wurtzite MgO (P63mc), -0.8% uniaxial strain along [11-20] by rigid-ion Morse (force field) -> energy relative to the unstrained cell 0.174 meV/atom, uniaxial stress, positive in tension -0.584 GPa
CrRe2O9 (P4/mmm) by GGA-PBE -> volume 13 Å³ per atom
NiCu (Pmmn), -0.75% biaxial strain in the (001) plane by MACE-MPA-0 (machine-learned potential) -> volume 11 Å³ per atom
MoGeSi (I4mm), under biaxial strain of -1.2% in the (110) plane by GGA-PBEsol -> energy relative to the unstrained cell 6.705 meV/atom, mean in-plane stress, positive in tension -6.439 GPa
Al3CuNi (P3m1) by GGA-PBE -> volume 14 Å³ per atom
Ta4CN (P-3) by PET-OMat-S (machine-learned potential) -> shear modulus (Hill average) 121.2 GPa, Young's modulus (Hill average) 316.8 GPa, energy relative to the P31m order -10.10 meV/atom
Sb (Pm-3m) by r²SCAN+SOC (remark: doubtful) -> density of states within about 0.2 eV of the Fermi level 0.478 states/eV per atom
GaB2As3 (Imm2), under biaxial strain of +1% in the (001) plane by r²SCAN -> mean electron effective mass 0.28 electron masses
TiSiO4 (F-43m) by GGA-PBE -> volume 21 Å³ per atom
AlGaInP3 (Imm2) by GGA-PBEsol -> hole mass (harmonic mean over directions) 0.233 m_e
SnW3Se6Te2 (P-6m2) by rev-vdW-DF2 -> density 8.428 g/cm³, mean distance to the nearest neighbour 2.645 Å, lattice constant a 3.437 Å, mean distance from the Sn site to its 6 nearest neighbours 2.770 Å
IrCoAl2 (Fm-3m) by r²SCAN -> volume 13 Å³ per atom
ordered InSe0.5S0.5 (P6_3mc) by HSE06@PBE -> theoretical band gap 1.2 eV
ordered Mg0.2Zn0.8O (C2/m), under biaxial strain of -1.5% in the (001) plane by r²SCAN0 -> theoretical smallest direct gap 4.817 eV [expt.: Mg0.2Zn0.8O (alloy, Fm-3m): smallest direct gap = 4.73 eV (film, abstract says band gap)]
ordered Na0.5Li0.5BF4 (Amm2) by GGA-PBE (remark: doubtful: it includes the strain energy of another functional's geometry) -> formation energy -3.1 eV per atom
ZnSiS3 (Cc), under uniaxial strain of -1.5% in the [001] direction by GGA-PBEsol -> lattice constant a 6.176 Å, lattice constant b 11.22 Å, lattice constant c 5.966 Å, density 3.114 g/cm³, mean distance to the nearest neighbour 2.136 Å, shortest distance from S to its first shell of neighbours 2.048 Å
CSi5 (Imm2) by WC -> density of states within about 0.2 eV of the Fermi level 0.074 states/eV per atom
Ti4N4SO (Cm), applied [100]–[010] shear of +4.5% by HSEsol -> theoretical smallest direct gap 2.937 eV
Nb2O5 (Pmm2), under biaxial strain of +0.8% in the (010) plane by GGA-PBEsol -> longest distance from O to its first shell of neighbours 2.125 Å, strain normal to the (010) plane -0.505 %
L10 FeNi by GGA-PBEsol -> lattice constant a 2.474 Å, lattice constant c 3.526 Å, density 8.815 g/cm³, mean distance to the nearest neighbour 2.474 Å [expt.: a = 2.533, c = 3.582 Å (tetrataenite, X-ray diffraction); FeNi (tetrataenite, P4/mmm): density = 8.28 g/cm³]
In5GaP2Sb4 (Cm), +2% biaxial strain in the (001) plane by PET-MAD-S 1.6+D3(BJ) (machine-learned potential) -> energy relative to the unstrained cell 7.897 meV/atom, mean in-plane stress, positive in tension 2.021 GPa
Al2AsBi (R3m) by GGA-PBEsol (remark: doubtful) -> theoretical band gap 0.0 eV
VBrCl (Cm), under uniaxial strain of +0.5% in the [100] direction by PBE+D3(BJ) -> lattice constant a 6.077 Å, lattice constant b 3.673 Å, lattice constant c 6.000 Å, density 4.125 g/cm³, mean distance to the nearest neighbour 2.513 Å, shortest distance from Br to its first shell of neighbours 2.584 Å
Ni3Pd3GeSi2 (P-6), pressurized to 12 GPa by GGA-PBEsol -> lattice constant a 6.048 Å, lattice constant c 3.397 Å, density 9.632 g/cm³, mean distance to the nearest neighbour 2.330 Å, shortest distance from Ni to its first shell of neighbours 2.275 Å, longest distance from Ni to its first shell of neighbours 2.313 Å
Cd4SSeTe2 (Pmm2) by HSE06 -> theoretical band gap 0.0 eV
ordered Ge0.5Si0.5O2 (Cmmm), under biaxial strain of +1.5% in the (001) plane by GGA-PBEsol -> static dielectric constant 14
ordered In0.5Sc0.5N (Cm), lattice parameters set to InGaN2 values by GGA-PBEsol (remark: without LO-TO splitting) -> highest zone-center phonon frequency 709 cm⁻¹
ordered Ge0.5Si2.5N4 (Pm), under biaxial strain of -2.4% in the (100) plane by r²SCAN -> energy relative to the unstrained cell 19.49 meV/atom, mean in-plane stress, positive in tension -12.45 GPa
PbFCl-type PrOCl by PET-OMat-S (machine-learned potential) -> volume 19 Å³ per atom [expt.: volume = 18.63 Å³/atom (diffraction)]
hexagonal Li3P, under biaxial strain of +2% in the (0001) plane by r²SCAN -> energy relative to the unstrained cell 4.318 meV/atom, mean in-plane stress, positive in tension 2.258 GPa
Ni4PdPtFe2 (Amm2), under uniaxial strain of -0.5% in the [001] direction by GGA-PBEsol -> volume 12 Å³ per atom
Sn3Ti2O10 (Cmmm) by r²SCAN -> formation energy -2.4 eV per atom